According to DFT-LDA, PdTe2 in Pa-3 has a bulk elastic modulus of 101 GPa. As measured, PdTe2 (trigonal layered CdI2-type, P-3m1) has a bulk modulus of 59 GPa (powder, 300 K, high-pressure XRD).